PET-OMATPES (a learned potential that was trained on r2SCAN), at its own relaxed structure and not DFT's gives stibnite Sb2S3 (Pnma) an energy of formation of -0.30 eV per atom. As measured, Sb2S3 (Pnma) has a formation enthalpy of -151.7 kJ/mol (298 K, EMF of concentration cells).
r2SCAN+D3 predicts that H-phase Ti$_2$AlN has an elastic constant C33 of 324 GPa, an elastic constant C44 of 145 GPa and an elastic constant C66 of 138 GPa.
r2SCAN0 gives sodium hexatitanate (Na$_2$Ti$_6$O$_{13}$) (C2/m) a theoretical least direct gap of 5.82 eV. In the lab, it shows a band gap of 3.5 eV (powder).
revPBE predicts that CsCl-type RhGa has an energy of formation of -0.65 eV per atom. Measurements on it find a formation enthalpy of -146 kJ/mol (give or take 0.024, by direct synthesis calorimetry).
B3LYP predicts that AgBiP$_2$Se$_6$ (R-3) (remark: it relaxed far from the starting structure) has a theoretical least direct gap of 2.88 eV. In experiments on it, the smallest direct gap is 1.67 eV (at 20 K, by thermoreflectance, on a thin flake).
r²SCAN predicts that zircon-type holmium phosphate has an elastic constant C33 of 392 GPa, an elastic constant C44 of 81.4 GPa and an elastic constant C66 of 19.9 GPa.
revPBE+D3 gives bixbyite indium oxide (Ia-3) (remark: of the electrons alone, at long wavelengths) a refractive index of 2.20 and a birefringence of 0.000. When it is measured, the refractive index is 2.08 (cubic, Tl2O3 type, at 589.3 nm).
r2SCANh gives alpha-manganese orthosilicate a theoretical band gap of 3.41 eV.
r2SCAN-L gives Cs2AgBiCl6 double perovskite (Fm-3m) a volume of 31.6 Å³ per atom. Experimentally, it has a volume of 31.43 Å³/atom (293 K, diffraction).
PBE+D3 predicts that MnV$_2$O$_4$ (Fd-3m) (remark: D3 may have made this false) has an isotropic shear modulus of 41.2 GPa, an isotropic Young's modulus of 114 GPa, an isotropic Poisson's ratio of 0.389, an elastic constant C11 of 223 GPa, an elastic constant C12 of 147 GPa and an elastic constant C13 of 147 GPa.
r2SCAN+rVV10 gives W$_5$B$_{21}$ (P6$_3$/m) a cohesive energy of 6.93 eV per atom.
AM05 predicts that beryllium hexaaluminate (BeAl$_6$O$_{10}$) (P2$_1$/c) has a lattice constant a of 8.953 Å, a lattice constant b of 13.866 Å, a lattice constant c of 9.585 Å and a cell angle β of 90.03 degrees.
vdW-DF-cx gives beta-pyrochlore KOs$_2$O$_6$ a longitudinal speed of sound of 6.10 km/s, a transverse speed of sound of 3.55 km/s and a Debye temperature of 481 K. In the lab, it shows a Debye temperature of 280 K (β-pyrochlore).
PBE+D3 gives DyCuGe (P6$_3$mc) an energy of formation of -0.72 eV per atom.
GGA-PBEsol gives lithium metagermanate (Li$_2$GeO$_3$) (Cmc2$_1$) a bulk modulus of 72 GPa.
BLYP gives rubidium hexafluorozirconate (Rb$_2$ZrF$_6$) (P-3m1) a theoretical band gap of 6.83 eV.
optB88-vdW gives nickel oxide (NiO) (Fm-3m) an isotropic shear modulus of 79.6 GPa, an isotropic Young's modulus of 211 GPa, an isotropic Poisson's ratio of 0.325, an elastic constant C11 of 357 GPa, an elastic constant C12 of 122 GPa and an elastic constant C13 of 122 GPa. Experimentally, it has a shear modulus of 84 GPa (298 K, fully dense), a Young's modulus of 231.9 GPa (single crystal, 298 K), a Poisson's ratio of 0.28 (single crystal, 298 K), a C11 of 271 GPa (298 K, ultrasonic) and a C12 of 125 GPa (NaCl-type, 296 K).
r2SCANh gives ZrCl3 (P63/mcm) a volume of 28.5 Å³ per atom. Experimentally, ZrCl3 (C2/m) has a volume of 40.84 Å³/atom (diffraction).
revTPSS gives hexagonal chromium monohydride (P6$_3$/mmc) a spin moment of Cr of 0.00 μB.
optB86b-vdW gives RhAs3 (Im-3) a lattice constant a of 8.518 Å. Experiment gives it a = 8.451 Å (skutterudite, 298 K).
GGA-PBEsol predicts that Ba$_4$Ge$_3$S$_9$Cl$_2$ (P6$_3$) has a theoretical band gap of 2.49 eV. In experiments on Ba4Ge3S9Cl2 (P63), the band gap is 2.91 eV (hexagonal).
HSE06 gives yttrium hexaboride (YB$_6$) (Pm-3m) an elastic constant C33 of 485 GPa, an elastic constant C44 of 35.0 GPa and an elastic constant C66 of 35.0 GPa.
PBE+D3 predicts that Li3NiCoMnO6 (C2) has a highest phonon at Γ with LO-TO splitting of 630 cm⁻¹.
r2SCANh predicts that tetragonal neodymium vanadate has a lattice constant a of 7.344 Å and a lattice constant c of 6.425 Å. As measured, it has a = 7.331, c = 6.436 Å (powder).